First-principles data

CrRu<sub>5</sub>(010) surface (#8), 6.7 Å thick film / PET-OMat-S (machine-learned potential) / surface formation energy: 3.02 J m-2
chalcopyrite AgInTe<sub>2</sub>, Lu-for-In substitution (Lu<sub>In</sub>), 1 out of 8 / DFT (PBEsol) / substitutional energy: -1.50 eV
W<sub>2</sub>C (#162) / DFT (r2SCAN) / lattice parameter along the a axis: 5.234 Å / length of lattice vector c: 4.748 Å [lab value: a = 5.19, c = 4.724 Å (neutron powder diffraction)]
TiWPt<sub>2</sub>Al<sub>4</sub> (#25), Zn-for-Al substitution (Zn<sub>Al</sub>) (site 2 of 4), 1 out of 16 / DFT (PBEsol) / substitutional energy: 0.53 eV
Mn<sub>3</sub>Co<sub>5</sub>Ni<sub>2</sub>(110) surface (#123), 3.4 Å thick film / DFT (PBEsol) (remark: not the ground state) / surface formation energy: 2.73 J m-2
PtAu<sub>5</sub>Ag<sub>4</sub> (#123) / PET-OMat-S (machine-learned potential) / lowest ω<sub>opt</sub>(Γ) (< 0 if imaginary): 23.32 cm⁻¹
TiFe4Zn (F-43m) / DFT (LDA) (remark: doubtful) / DOS within ~0.4 eV of E<sub>F</sub>: 0.886 states/eV per atom / spin polarisation of the electronic states near the Fermi level: -18.60 % / largest local magnetic moment (spin contribution): 1.904 μ_B
Sc<sub>2</sub>Ti<sub>2</sub>MoAl<sub>3</sub> (#22) / AM05 (remark: doubtful: the average over energy may be far from the value at the Fermi level itself, and can even change the other way) / DOS within ~0.4 eV of E<sub>F</sub>: 0.551 states/eV per atom